TaWMo2As4 (space group Pmm2) by vdW-DF-cx → computed E_g 0.00 eV
In2GaTe2Se (space group Immm), uniaxial strain ∥ [010]: -1.5% by GGA-PBEsol → computed E_g 0.00 eV
MgTlH3 (space group Pm-3m), +1% equibiaxial strain in (110) by GGA-PBEsol → computed E_g 0.70 eV
Sr2PbZrO6 (space group P4/mmm) by HSE06@PBE → computed E_g 1.93 eV
zinc blende cadmium selenide (space group F-43m) by GGA-PBE → computed E_g 0.56 eV; vs experiment: band gap 1.7 eV (sphalerite, 300 K, direct)
GeS (germanium monosulfide) (space group Ibam) by WC → computed E_g 0.00 eV; vs experiment: GeS (Pnma): band gap 1.6 eV
NbMoCo6 (space group P-6m2), uniaxial strain ∥ [0001]: -2.25% by GGA-PBEsol → computed E_g 0.00 eV
NaZn13 (space group Fm-3c) by GGA-PBEsol → computed E_g 0.00 eV
MoSSe (space group P6_3mc) by GW (G0W0 from PBE) → computed E_g 0.99 eV; vs experiment: MoSSe (P3m1): optical gap 1.68 eV (film, 1 layer, photoluminescence)
KNaH2O2 (space group Pm), in the RbNaH2O2 lattice by GGA-PBEsol → computed E_g 2.60 eV
BaCu (space group P6_3/mmc) by r²SCAN+D3(BJ) → computed E_g 0.00 eV
TaW2SnSe3S5 (space group P3m1) by rev-vdW-DF2 → computed E_g 0.00 eV
W2Se3Te (space group P3m1), +1% biaxial strain in the (0001) plane by DFT-LDA → computed E_g 0.74 eV
YScTa2O8 (space group P2), +0.5% biaxial strain in the (001) plane by GLLB-SC → computed E_g 6.92 eV
CsKPtF6 (space group F-43m) by GGA-PBEsol → computed E_g 2.67 eV
WPF (space group P-6m2) by PBE+D3(BJ) → computed E_g 0.00 eV